DFT results

formula & space group & theory & remark & result & experiment \\
\hline
rock-salt ZnSe & - & r²SCAN+D3(BJ) & - & average DOS within approximately ±0.2 eV of the Fermi level 0.180 states/eV per atom; mean magnitude of the group velocity on the Fermi surface 4.614 10⁵ m/s; G$_{VRH}$ 44.27 GPa; Young's modulus (Voigt–Reuss–Hill average) 113.2 GPa; total energy per atom referenced to the wurtzite (B4) structure 291.9 meV atom⁻¹; Poisson's ratio from the Hill-averaged bulk and shear moduli 0.278 & ZnSe (F-43m): shear modulus = 28.9 GPa (polycrystal, ultrasonic pulse-echo overlap), Young's modulus = 68.9 GPa (CVD material), Poisson's ratio = 0.28 (polycrystal, CVD) \\
cubic Sn$_{4}$GeC$_{3}$ & P$\bar{4}$3m & PBEsol & - & mean atomic volume 18.7 Å^3/atom & - \\
α-BiB3O6 & C2 & SevenNet-l3i5 (machine-learned potential) & doubtful: it relaxed to a cell whose proportions differ from the given one's by over 8% & mean atomic volume 12.3 Å^3/atom & volume = 11.13 Å³/atom (diffraction) \\
monoclinic B$_{3}$N$_{2}$P & Cm & PBE & doubtful & directional harmonic mean hole mass ⟨1/m$_{h}$*⟩⁻¹ 0.618 m0 & - \\